We ran PET-MAD-S 1.6 (machine-learned potential) on MoSbAs (C2/m) (remark: without LO-TO splitting) and found that its maximum zone-center phonon frequency (no LO-TO splitting) is 258 cm-1.
We ran PBEsol on trigonal NaMgTeI (P3m1) (remark: without LO-TO splitting) and found that its maximum zone-center phonon frequency (no LO-TO splitting) is 272 cm-1.
When rhombohedral TiS2 (titanium sulfide) (R3m) is calculated with rVV10 (remark: without LO-TO splitting), the maximum zone-center phonon frequency (no LO-TO splitting) is 364 cm-1.
When RaS2 (C2/c) (-1.6% biaxial strain in the (001) plane) is calculated with HSE06 (remark: without LO-TO splitting), the maximum zone-center phonon frequency (no LO-TO splitting) is 493 cm-1.
When rhombohedral La6MoO12 (lanthanum molybdenum oxide) (R-3) (+0.75% biaxial strain in the (10-10) plane) is calculated with PBEsol (remark: without LO-TO splitting), the maximum zone-center phonon frequency (no LO-TO splitting) is 704 cm-1.
We ran PET-OMat-S (machine-learned potential) on rhombohedral V2O3 (+2% biaxial strain in the (11-20) plane) (remark: doubtful: it relaxed to a cell whose proportions differ from the given one's by over 8%; without LO-TO splitting) and found that its maximum zone-center phonon frequency (no LO-TO splitting) is 640 cm-1.
We ran PBEsol on tetragonal Cd3SnTe4 (cadmium tin telluride) (I-42m) (remark: without LO-TO splitting) and found that its maximum zone-center phonon frequency (no LO-TO splitting) is 145 cm-1.
When NaYOsH6 (F-43m) (at 4 GPa) is calculated with r2SCAN (remark: without LO-TO splitting), the maximum zone-center phonon frequency (no LO-TO splitting) is 2026 cm-1.
We ran EAM (force field) on orthorhombic Pd4Au intermetallic (Immm) (+1.5% biaxial strain in the (010) plane, other dimensions held) (remark: without LO-TO splitting) and found that its maximum zone-center phonon frequency (no LO-TO splitting) is 180 cm-1.
When trigonal Bi2H2ClI3 (P3m1) is calculated with LDA (remark: without LO-TO splitting), the maximum zone-center phonon frequency (no LO-TO splitting) is 760 cm-1.
When monoclinic TlSiTe3 (C2/m) is calculated with rVV10 (remark: without LO-TO splitting), the maximum zone-center phonon frequency (no LO-TO splitting) is 425 cm-1.
When tetragonal Cu2Ag intermetallic (P4/nmm) is calculated with PBEsol (remark: without LO-TO splitting), the maximum zone-center phonon frequency (no LO-TO splitting) is 237 cm-1.
We ran WC on CuF3 (R-3c) (-2.4% biaxial strain in the (10-10) plane) (remark: without LO-TO splitting) and found that its maximum zone-center phonon frequency (no LO-TO splitting) is 566 cm-1.
When BaO2 (Immm) is calculated with vdW-DF2 (remark: without LO-TO splitting), the maximum zone-center phonon frequency (no LO-TO splitting) is 742 cm-1. As measured, BaO2 (I4/mmm) has a highest zone-centre phonon of 843 cm⁻¹ (powder, Raman).
We ran MACE-MPA-0+D3(BJ) (machine-learned potential) on triclinic ZnSbSe2S (P-1) (remark: without LO-TO splitting) and found that its maximum zone-center phonon frequency (no LO-TO splitting) is 332 cm-1.
When KMg2Cd2Bi3 (R-3m) is calculated with PET-OMat-S (machine-learned potential) (remark: without LO-TO splitting), the maximum zone-center phonon frequency (no LO-TO splitting) is 242 cm-1.